{"formula": "AgGaSeS", "sg": "I2₁2₁2₁, #24", "case": "-3% biaxial strain in the (001) plane", "xc": "DFT-r2SCAN", "lattice constant a [Å]": 5.585, "b-axis length [Å]": 5.802, "c lattice constant [Å]": 11.18, "density [g/cm3]": 5.293, "average nearest-neighbor distance [Å]": 2.374, "d_min(S–first shell) [Å]": 2.296}
{"formula": "HfNiGe", "sg": "Pnma, #62", "expt.": "a = 6.5, b = 3.81, c = 7.29 Å (quoted from experiment, on the paper's own axes)", "xc": "DFT-PBE", "lattice constant a [Å]": 6.517, "b-axis length [Å]": 3.873, "c lattice constant [Å]": 7.321}
{"formula": "Zn₂Cd₃Sn₃O₈", "sg": "P4mm, #99", "case": "at 1 GPa", "xc": "PBE+D3(BJ)", "lattice constant a [Å]": 4.003, "c lattice constant [Å]": 15.42, "density [g/cm3]": 6.400, "average nearest-neighbor distance [Å]": 2.163, "d_min(Sn–first shell) [Å]": 2.236, "longest Sn bond length in the first coordination shell [Å]": 2.297}
{"formula": "cubic perovskite LaGaO₃", "expt.": "LaGaO3 (perovskite, Pnma): density 7.208 g/cm³ (from unit-cell volume)", "xc": "DFT-PBEsol", "lattice constant a [Å]": 3.866, "density [g/cm3]": 7.374, "average nearest-neighbor distance [Å]": 2.093}
{"formula": "Pb₂ZrTiO₆", "sg": "Pmm2, #25", "xc": "DFT-PBEsol", "lattice constant a [Å]": 4.012, "b-axis length [Å]": 7.941, "c lattice constant [Å]": 4.264, "density [g/cm3]": 7.939, "average nearest-neighbor distance [Å]": 2.036}
{"formula": "CoNiO₂", "sg": "R-3m, #166", "case": "+0.75% uniaxial strain along [0001]", "xc": "DFT-PBEsol", "lattice constant a [Å]": 2.836, "c lattice constant [Å]": 15.16, "density [g/cm3]": 7.059, "average nearest-neighbor distance [Å]": 2.060, "d_min(Ni–first shell) [Å]": 2.052, "longest Ni bond length in the first coordination shell [Å]": 2.052}
{"formula": "SiO₂", "sg": "Ima2, #46", "case": "+0.8% biaxial strain in the (001) plane", "xc": "DFT-PBEsol", "remark": "doubtful", "lattice constant a [Å]": 9.901, "b-axis length [Å]": 8.713, "c lattice constant [Å]": 5.152}
{"formula": "ordered Mg₀.₂Zn₀.₈S", "sg": "R3m, #160", "case": "-1.2% uniaxial strain along [11-20]", "xc": "DFT-r2SCAN", "lattice constant a [Å]": 3.845, "c lattice constant [Å]": 47.33, "density [g/cm3]": 3.698, "average nearest-neighbor distance [Å]": 2.340, "d_min(Zn–first shell) [Å]": 2.330, "longest Zn bond length in the first coordination shell [Å]": 2.350}